DFT results

MnIr₂Ni₆ in P1̄, no. 2, (001) slab, 16.2 Å thick layer by r²SCAN (remark: not the ground state) -> magnetization M 1.0 Bohr magnetons per atom
Hf₃N₄ in R3̄m, no. 166, (101̄1) slab, 14.6 Å thick layer by r²SCAN+SOC -> calculated energy gap 1.4 eV; vs experiment: bulk Hf3N4 (cubic Th3P4 type, I-43d): band gap 1.8 eV (nearly direct; spectroscopy combined with theory, soft X-ray spectroscopy)
La₉In₃O₂ in P3̄m1, no. 164, neutral v_{La} (13-fold site), 28 atoms/cell by r²SCAN -> density of states within about 0.4 eV of the Fermi energy 0.871 states/eV per atom
TaFeCoGa in F4̄3m, no. 216 by PBEsol+DMFT -> calculated energy gap 0.0 eV
AlSiO₃ in P3̄1m, no. 162 by vdW-DF2 -> hole effective mass mh* harmonically averaged over directions 0.883 mₑ
antiperovskite Sr₃SnO in Pm3̄m, no. 221, Ca_{Sr}, 1/24 substitution by TM -> calculated energy gap between occupied and unoccupied states 0.000 eV
In₂S₂Se in R3̄m, no. 166 by DFT-LDA -> CBM effective mass 0.21 mₑ
thiogallate-type CdAl₂Se₄, Ga_{Al} (site 1 of 2), 1/10 substitution by HSE06@PBE -> calculated largest eigenvalue gap in the neighborhood of the Fermi level 2.913 eV, calculated energy gap between occupied and unoccupied states 2.913 eV; vs experiment: undoped CdAl2Se4 (I-4): band gap 3.08 eV (13 K, optical energy gap)
ScMnFe2C in P4/mmm by r²SCAN -> density of states within about 0.4 eV of the Fermi energy 0.695 states/eV per atom, DOS spin polarization near EF -38.21 %, largest local spin magnetic moment μ_spin 3.228 μB
SrSiAs₂ in I4̄2d, no. 122 by HSE -> calculated min. direct gap 1.747 eV
LaFeO₃ in R3̄c, no. 167, (112̄0) slab, 5.4 Å thick layer by HSE (remark: doubtful) -> calculated energy gap 1.5 eV
V4NiGa in Cmmm, (100) surface, 9.8 Å film by HISS -> calculated energy gap 0.0 eV
CaLaCo₄Ge₄ in P4/mmm, no. 123, Sr_{La}, 1/4 substitution by r²SCAN -> density of states within about 0.4 eV of the Fermi energy 0.586 states/eV per atom
Cs₂CuMnCl₆ in I4/mmm, no. 139, (100) slab, 7.2 Å thick layer by GGA-PBEsol -> ionization potential 5.6 eV
Pd₇InSb₂As₂ in C2/m, no. 12, neutral As_{Pd} (12-fold site), 48 atoms/cell by r²SCAN -> average outward breathing displacement of the defect's nearest neighbours 0.031 Å, maximum host-atom displacement 0.091 Å
black P by r²SCAN+rVV10 -> cell volume per atom 20 Å³/atom; vs experiment: volume 19.03 Å³/atom (293 K, diffraction)